Calculated properties

Q: What does DFT-PBEsol give for GaAl2PAs2 (Imm2) (-3% biaxial strain in the (100) plane)?
A: The volume is 21.1 Å³ per atom.

Task: estimate the PET-OMat-S (machine-learned potential) result for CeFe2Zn3 (P6/mmm).
Answer: volume 16.1 Å³ per atom

Q: What does DFT-PBEsol give for ordered Mg0.25Cd0.25Hg0.5Se (Amm2)?
A: The volume is 28.1 Å³ per atom.

Q: What does DFT-r2SCAN give for Au2In2Sb (P3m1)?
A: The volume is 24.5 Å³ per atom.

Q: What does DFT-HSE06 give for CaSn2Bi2 (R-3m) (-1% biaxial strain in the (10-10) plane)?
A: The volume is 32.1 Å³ per atom.

In the lab, unstrained ZnSe (F-43m) shows a volume of 22.55 Å³/atom (diffraction).
Task: estimate the DFT-PBEsol result for zinc monoselenide (R3m) (+1% biaxial strain in the (0001) plane).
Answer: volume 22.7 Å³ per atom

Q: What does DFT-r2SCAN give for MnCo2Pd4Pt (Fmm2)?
A: The volume is 14.2 Å³ per atom.

Q: What does EAM (force field) give for AgCu (P4/mmm) (-2.25% uniaxial strain along [110])?
A: The volume is 14.6 Å³ per atom.

Task: estimate the MS-PBEl result for CrMn2Fe (Fm-3m) (remark: doubtful).
Answer: volume 12.3 Å³ per atom

Task: estimate the vdW-DF3-opt2 result for HfNiSi3 (Cmmm).
Answer: volume 14.8 Å³ per atom

Task: estimate the vdW-DF3-opt1 result for AuCu2Li (I-4m2).
Answer: volume 13.0 Å³ per atom

Task: estimate the DFT-PBEsol result for Pt8Sn (I4/mmm).
Answer: volume 15.4 Å³ per atom

Experiment gives SnF4 (I4/mmm) at ambient pressure a volume of 13.01 Å³/atom (diffraction).
Task: estimate the PET-OMat-S+D3(BJ) (machine-learned potential) result for stannic fluoride (C2/c) (at 4 GPa).
Answer: volume 11.2 Å³ per atom

Task: estimate the rev-vdW-DF2 result for ZrPd (P4/nmm).
Answer: volume 18.5 Å³ per atom

Q: What does MACE-MPA-0 (machine-learned potential) give for Ba2Pt4GeSb3 (P-4m2) (+0.8% biaxial strain in the (110) plane)?
A: The volume is 24.1 Å³ per atom.

Task: estimate the DFT-r2SCAN result for Rb2AuCuTe2 (C2/m).
Answer: volume 39.3 Å³ per atom

Task: estimate the DFT-r2SCAN result for MgNiGaO4 (Imma) (-0.5% biaxial strain in the (100) plane).
Answer: volume 9.8 Å³ per atom

Task: estimate the MACE-MPA-0 (machine-learned potential) result for IrGa2O6 (Pnnm) (-1% uniaxial strain along [100]).
Answer: volume 11.1 Å³ per atom

Q: What does SevenNet-l3i5 (machine-learned potential) give for K2NaHfOF5 (I4mm)?
A: The volume is 16.6 Å³ per atom.

Q: What does DFT-HSE06 give for MgZrPdHg (F-43m)?
A: The volume is 18.9 Å³ per atom.

Q: What does MACE-MPA-0 (machine-learned potential) give for FeRhPd (P4/nmm)?
A: The volume is 14.1 Å³ per atom.

Task: estimate the DFT-PBEsol result for LaMnOTe2 (C2/m).
Answer: volume 21.9 Å³ per atom

Task: estimate the DFT-PBEsol result for FrRb2NbTe4 (I-42m).
Answer: volume 43.7 Å³ per atom

Task: estimate the DFT-PBEsol result for Cu2ZnSiS2Se2 (Fmm2) (at 8 GPa).
Answer: volume 17.6 Å³ per atom